Within LDA, CdMn2O3 (space group C2/m) (spins ferromagnetic) is found to have a density of states within about 0.4 eV of the Fermi level of 0.184 states/eV per atom, a spin polarisation near the Fermi level of 46.75 % and a largest spin moment on one atom of 4.745 μB.

Co1 Ni1 Si4 (space group R-3m, rhombohedral) (+2% biaxial (10-10) strain at constant perpendicular cell length) was studied in GGA-PBEsol, where its density of states within about 0.4 eV of the Fermi level equals 0.227 states/eV per atom, its energy relative to the unstrained cell equals 12.66 meV/atom and its mean in-plane stress, positive in tension equals 7.635 GPa.

Co1 Ir3 (space group Cmmm, orthorhombic) (under biaxial strain of +0.75% in the (001) plane) was studied in PW91, where its density of states within about 0.4 eV of the Fermi level equals 1.184 states/eV per atom and its largest spin moment on one atom equals 1.387 μB.

C4 Nb5 Ti1 W2 (space group Pm, monoclinic) (+0.8% uniaxial strain parallel to [001]) was studied in GGA-PBEsol, where its density of states within about 0.4 eV of the Fermi level equals 0.432 states/eV per atom, its energy relative to the unstrained cell equals 0.813 meV/atom and its uniaxial stress, positive in tension equals 2.858 GPa.

Within LDA, Mo1 O9 Re2 (space group Cmmm, orthorhombic) (remark: doubtful) is found to have a density of states within about 0.4 eV of the Fermi level of 0.288 states/eV per atom.

Within GGA-PBEsol, Re1 S2 Ta1 Te2 (space group Imm2, orthorhombic) (+3% biaxial (010) strain at constant perpendicular cell length) is found to have a density of states within about 0.4 eV of the Fermi level of 0.510 states/eV per atom, an energy relative to the unstrained cell of 18.27 meV/atom and a mean in-plane stress, positive in tension of 4.089 GPa.

Within GGA-PBE, Al1 In5 Li6 (space group P3m1, trigonal) (under 5 GPa) is found to have a density of states within about 0.4 eV of the Fermi level of 0.159 states/eV per atom.

TiV2NbO8 (space group Immm) (+2.25% shear strain between [100] and [001]) was studied in GGA-PBEsol, where its density of states within about 0.4 eV of the Fermi level equals 0.467 states/eV per atom, its spin polarisation near the Fermi level equals 85.81 %, its largest spin moment on one atom equals 1.029 μB, its energy relative to the unstrained cell equals 1.727 meV/atom and its shear stress equals 2.372 GPa.

Cd1 Mn2 Te3 (space group P3m1, trigonal) was studied in r²SCAN, where its density of states within about 0.4 eV of the Fermi level equals 0.112 states/eV per atom and its largest spin moment on one atom equals 4.313 μB.

Within AM05, C12 Th1 (space group Fm-3m, cubic) is found to have a density of states within about 0.4 eV of the Fermi level of 0.253 states/eV per atom.

C4 Cr3 Nb1 Ta4 (space group Pm, monoclinic) (lattice parameters set to Ta4NbMo3C4 values) was studied in GGA-PBEsol, where its density of states within about 0.4 eV of the Fermi level equals 0.597 states/eV per atom.

Within GGA-PBE, Si7 Sn5 (space group P3m1, trigonal) (lattice parameters set to Ge5Si7 values) is found to have a density of states within about 0.4 eV of the Fermi level of 0.157 states/eV per atom.

Ca1 O8 Rh3 Sr1 (space group R3m, rhombohedral) was studied in revPBE, where its density of states within about 0.4 eV of the Fermi level equals 0.552 states/eV per atom, its spin polarisation near the Fermi level equals -11.04 % and its largest spin moment on one atom equals 0.163 μB.

Within GFN1-xTB (tight binding), C3 Ge3 Si5 Sn1 (space group P3m1, trigonal) (+0.5% uniaxial strain parallel to [0001]) is found to have a density of states within about 0.4 eV of the Fermi level of 0.103 states/eV per atom, an energy relative to the unstrained cell of 0.259 meV/atom and a uniaxial stress, positive in tension of 0.914 GPa.

Within GGA-PBEsol, iron digermanide (space group Fmmm, orthorhombic) (under biaxial strain of -2% in the (110) plane) (remark: doubtful: the run may have ended in a false, metastable or unconverged electronic or spin state) is found to have a density of states within about 0.4 eV of the Fermi level of 0.445 states/eV per atom and a largest spin moment on one atom of 1.222 μB. Experimentally, unstrained FeGe2 (I4/mcm) has an ordered moment of 1 μB (for Fe, 4.2 K, approximate).

Mo6C5 (space group C2/m) (+2% uniaxial strain along [100]) was studied in vdW-DF-cx, where its density of states within about 0.4 eV of the Fermi level equals 0.588 states/eV per atom.

TaNbN2 (space group P-6) (-3% uniaxial strain along [0001]) was studied in GGA-PBE, where its density of states within about 0.4 eV of the Fermi level equals 0.120 states/eV per atom, its energy relative to the unstrained cell equals 20.07 meV/atom and its uniaxial stress, positive in tension equals -18.85 GPa.

Within LDA, In2 Ni1 Pd1 (space group C2/m, monoclinic) (lattice parameters set to NiAuIn2 values) is found to have a density of states within about 0.4 eV of the Fermi level of 0.475 states/eV per atom.

Cr3 N4 Ta3 W2 (space group P4mm, tetragonal) (under 6 GPa) was studied in GGA-PBE, where its density of states within about 0.4 eV of the Fermi level equals 0.373 states/eV per atom.

Within GGA-PBE, O8 Ta2 Ti1 W1 (space group Pm, monoclinic) is found to have a density of states within about 0.4 eV of the Fermi level of 0.479 states/eV per atom.

Within GGA-PBEsol, Au1 In2 Ni1 (space group C2/m, monoclinic) is found to have a density of states within about 0.4 eV of the Fermi level of 0.412 states/eV per atom.

orthorhombic cupric selenide was studied in r²SCAN, where its density of states within about 0.4 eV of the Fermi level equals 0.345 states/eV per atom and its energy relative to the P63/mmc structure equals -3.35 meV/atom.

Fe2 Mn1 Ni6 Pt3 (space group Pmm2, orthorhombic) was studied in LAK, where its density of states within about 0.4 eV of the Fermi level equals 0.422 states/eV per atom, its spin polarisation near the Fermi level equals -36.47 % and its largest spin moment on one atom equals 3.838 μB.

B5 Ga1 N4 Sb2 (space group Amm2, orthorhombic) was studied in LDA, where its density of states within about 0.4 eV of the Fermi level equals 0.307 states/eV per atom.

Within GGA-PBEsol, C2 Ge4 Si5 Sn1 (space group Pm, monoclinic) (remark: doubtful) is found to have a density of states within about 0.4 eV of the Fermi level of 0.213 states/eV per atom.

Within PBE+D3(BJ), VSn2NbS8 (space group P2/m) is found to have a density of states within about 0.4 eV of the Fermi level of 0.309 states/eV per atom, a spin polarisation near the Fermi level of 54.04 % and a largest spin moment on one atom of 1.419 μB.

Co3 Ru1 Si8 (space group R-3m, rhombohedral) (under 8 GPa) was studied in GGA-PBEsol, where its density of states within about 0.4 eV of the Fermi level equals 0.331 states/eV per atom.

Within GGA-PBE, Ge3 Pb1 Si2 (space group C222, orthorhombic) (under biaxial strain of -1.5% in the (010) plane) is found to have a density of states within about 0.4 eV of the Fermi level of 0.081 states/eV per atom, an energy relative to the unstrained cell of 3.794 meV/atom and a mean in-plane stress, positive in tension of -1.583 GPa.

Hf2CN (space group Fd-3m) was studied in GGA-PBE, where its density of states within about 0.4 eV of the Fermi level equals 0.220 states/eV per atom.

Within GGA-PBEsol, cobalt metal (space group P4_132, cubic) is found to have a density of states within about 0.4 eV of the Fermi level of 1.067 states/eV per atom, a spin polarisation near the Fermi level of -64.90 % and a largest spin moment on one atom of 1.647 μB. Experimentally, Co (P63/mmc) has an ordered moment of 1.71 μB (powder, for Co).

Cr1 N3 Nb1 Ti1 (space group P3m1, trigonal) was studied in LDA, where its density of states within about 0.4 eV of the Fermi level equals 0.530 states/eV per atom, its spin polarisation near the Fermi level equals 13.07 % and its largest spin moment on one atom equals 1.901 μB.

Within GGA-PBEsol, C6 Nb2 Ta1 Ti3 (space group P2/m, monoclinic) (sheared by +4.5% between the [100] and [001] axes) is found to have a density of states within about 0.4 eV of the Fermi level of 0.301 states/eV per atom, an energy relative to the unstrained cell of 15.02 meV/atom and a shear stress of 10.24 GPa.